We ran the RPA on the volume (on r2SCAN's orbitals) on Al2SnO4 in Ama2 and found that its RPA atomic volume is 14.11 A^3/atom.
We ran the RPA on the volume (on r2SCAN's orbitals) on monoclinic CaLiBr3 in #11 and found that its RPA atomic volume is 29.02 A^3/atom.
We ran the RPA on the volume (on r2SCAN's orbitals) on trigonal Mo2SeS3 in #156 and found that its RPA atomic volume is 18.48 A^3/atom.
We ran the RPA on the volume (on r2SCAN's orbitals) on orthorhombic W2B3 in #44 and found that its RPA atomic volume is 9.67 A^3/atom.
We ran the RPA on the volume (on r2SCAN's orbitals) on fergusonite NbYO4 and found that its RPA atomic volume is 12.20 A^3/atom. Experimentally, it has a volume of 12.36 Å³/atom (diffraction).
We ran the RPA on the volume (on r2SCAN's orbitals) on orthorhombic MgAg2GeS4 in #31 and found that its RPA atomic volume is 22.16 A^3/atom.
We ran the RPA on the volume (on r2SCAN's orbitals) on tetragonal ZnTa4B in #124 and found that its RPA atomic volume is 14.97 A^3/atom.
When monoclinic LiH3As2O7 in #12 is calculated with the RPA on the volume (on r2SCAN's orbitals), the RPA atomic volume is 10.23 A^3/atom.